Computed values

orthorhombic HGaO2 [Pnnm]
functional: GGA-PBE
formation energy per atom: -1.52 eV atom⁻¹
experiment: HGaO2 (Pnma): formation enthalpy = -705.1 kJ/mol, or -1.827 eV/atom (powder, from solubility measurements and heat-capacity entropy)

orthorhombic ordered In0.5Ga0.5Te [I222], uniaxial strain ∥ [100]: -1%
functional: GGA-PBE
E_strained − E_unstrained: 0.545 meV/atom
applied uniaxial stress (σ > 0 for tension): -0.496 GPa

monoclinic ordered NbMoSe2.5Te1.5 [Pm], uniaxial strain ∥ [001]: -1.6%
functional: PBE+D3(BJ)
lattice parameter a: 5.954 Å
unit cell dimension b: 3.433 Å
c-axis length: 12.82 Å
D_calc: 7.321 g/cm^3
mean NN distance: 2.605 Å
minimum first-shell distance around Mo: 2.541 Å

orthorhombic V3B4 [Immm], -0.8% equibiaxial strain in (001)
functional: LDA
volume: 8.0 Å^3/atom
experiment: unstrained V3B4 (Immm): volume = 8.62 Å³/atom (295 K, diffraction)

tetragonal HfSi4C5 [I-4]
functional: SevenNet-l3i5 (machine-learned potential)
softest optical mode frequency at q = 0 (negative if unstable): 154.5 cm-1

KFe2As2 [I4/mmm], -3% uniaxial strain along [110]
functional: GGA-PBE
net spin moment: 0.35 μB/atom

tetragonal PtInSn [P4/mmm]
functional: PET-OMat-S (machine-learned potential)
shear modulus (VRH average): 21.66 GPa
isotropic Young's modulus in the Voigt–Reuss–Hill (VRH) scheme: 60.07 GPa
frequency of the highest optical mode at Γ in the computed cell: 157.0 cm-1
relative energy vs. Pmmn ordering: 6.059 meV/atom
Poisson's ratio (Hill): 0.386
speed of sound (longitudinal, polycrystalline): 3.362 km/s

NaNbS2 [P63/mmc], on the lattice of NaNbSe2
functional: GGA-PBE
mean NN distance: 2.687 Å
average S-site bond length (3 nearest neighbors): 2.573 Å